First-principles data

crystal; space group; case; functional; volume [Å³/atom]; measured
monoclinic GaInHf4; C2/m; -; PBEsol; 20; -
tetragonal YLa2Sc; P4/mmm; -; LDA; 30; -
cubic IrMoVTa; F-43m; -; r2SCAN; 15; -
monoclinic AlSc3N4; C2/m; -; vdW-DF2; 11; -
rhombohedral Cd5S2Se3; R3m; +1% isotropic strain within the (0001) plane; PBEsol; 27; -
cubic perovskite SrFeO3; Pm-3m; +4.5% uniaxial strain along [001]; LDA+U; 11; -
Sr2PtZn; R3m; -; rSCAN; 33; -
Sc2ZnAl; Fm-3m; -; HSEsol; 19; -
V2NiPt2Pd; Pmm2; -; OFR2; 13; -
WSn2; I4/mcm; -; rSCAN; 21; -
α-SnS; Pnma; -0.75% biaxial strain in the (001) plane; PET-OMat-S (machine-learned potential); 26; unstrained SnS (Pnma): volume 24.31 Å³/atom (diffraction)
tetragonal PdCoBa2N; P4/mmm; -; PBEsol; 22; -
Ba6SrCa2Zn3; Cmm2; -; r2SCAN; 44; -
cubic Mo2Ti; Fd-3m; -; OFR2; 17; -
trigonal BiSrCsBr6; P312; -; CAM-B3LYP; 47; -
monoclinic KSbSe2; C2/c; -; PBEsol; 32; KSbSe2 (P-1): volume 30.48 Å³/atom (diffraction)
EuAg5; F-43m; -; MACE-MPA-0 (machine-learned potential); 21; EuAg5 (P6/mmm): volume 21.17 Å³/atom (diffraction)
tetragonal SnPd5P; P4/mmm; -; optB88-vdW; 16; -
monoclinic PtTi2Si2; C2/m; -; r2SCAN; 15; -
trigonal CdMgS2; P3m1; ε_[1-100] = -1%, uniaxial; r2SCAN; 24; -
orthorhombic Pd2Ca3; Immm; -; PBEsol; 25; -
orthorhombic K4SiGeAs4; I222; -; SCAN+rVV10; 30; -
tetragonal PbAg3Ba; I4mm; -; r2SCAN; 27; -
zircon-type VLuO4; I41/amd; ε_[110] = -1%, uniaxial; PBEsol; 13; unstrained VLuO4 (I41/amd): volume 12.80 Å³/atom (298 K, diffraction)